Simulation summary

AlGaIn2Sb4 [R3m, no. 160]
functional: PBEsol
B_0: 47 GPa

zinc-blende SiGe [F-43m]
functional: r²SCAN
B_0: 84 GPa

Ni
functional: PBE
B_0: 196 GPa
expt.: bulk modulus = 187.6 GPa (0 K)

Al8Y3La [C2/m, no. 12]
functional: PET-OMat-S (machine-learned potential)
B_0: 71 GPa

HgNa4As2 [R-3m, no. 166]
functional: PBEsol
B_0: 22 GPa

Zn3HgS4 [P3m1, no. 156]
functional: PET-OMat-S+D3(BJ) (machine-learned potential)
B_0: 70 GPa

ZrHfCl4F4 [P2, no. 3]
functional: PBE+D3(BJ)
B_0: 10 GPa

CrLi2O4 [Cmcm, no. 63]
functional: PBEsol
B_0: 55 GPa

L12 ScPd3 [Pm-3m]
functional: r²SCAN
B_0: 161 GPa

InN [P63/mmc, no. 194]
functional: PBEsol
B_0: 166 GPa
expt.: InN (wurtzite, P63mc): bulk modulus = 125.5 GPa (fitted with unusually high pressure derivative 12.7, angle-dispersive X-ray diffraction)

Zn6SSe3Te2 [P3m1, no. 156]
functional: PET-OMat-S+D3(BJ) (machine-learned potential)
B_0: 58 GPa

Sn2SrPbO6 [P4/mmm, no. 123]
functional: MACE-MPA-0 (machine-learned potential)
B_0: 141 GPa